PET-OMat-S (machine-learned potential) run on Ca₃S₂Te (space group P3̄m1), (0001) in-plane biaxial strain of -2.25% finished: volume = 25.5 Å³ per atom
LAK run on IrGa (space group P63/mmc) finished: volume = 16.5 Å³ per atom; vs measured: IrGa (Pm-3m): volume 13.55 Å³/atom (diffraction)
GGA-PBEsol run on TaRhNi2 (space group P4/mmm) finished: volume = 12.7 Å³ per atom
r²SCAN+rVV10 run on Mg₂CdO₃ (space group P3̄m1) finished: volume = 10.5 Å³ per atom
MEAM (force field) run on L12-ordered CoPt₃, (001) in-plane biaxial strain of +1.5% finished: volume = 14.5 Å³ per atom; vs measured: unstrained CoPt3 (Pm-3m): volume 14.06 Å³/atom (diffraction)
HSE06 hybrid DFT run on Rh₁₀SnPb (space group C2/m), -2% [100] uniaxial strain finished: volume = 14.6 Å³ per atom
r2SCAN meta-GGA run on MgZnPb₂As₄ (space group I4̄), +2.4% [100] uniaxial strain finished: volume = 28.1 Å³ per atom
r2SCAN meta-GGA run on TaRuIrAl (space group Pmmm) finished: volume = 14.8 Å³ per atom
r2SCAN meta-GGA run on SrCaZr₂O₆ (space group Imm2) finished: volume = 13.5 Å³ per atom
TM run on D022 TaPd₃ (space group I4/mmm) finished: volume = 15.1 Å³ per atom; vs measured: volume 15.01 Å³/atom (diffraction)
r2SCAN meta-GGA run on Rh₃Co (space group Pm3̄m) finished: volume = 13.3 Å³ per atom
r2SCAN meta-GGA run on Al₆P₅As (space group C222), 1 GPa finished: volume = 20.6 Å³ per atom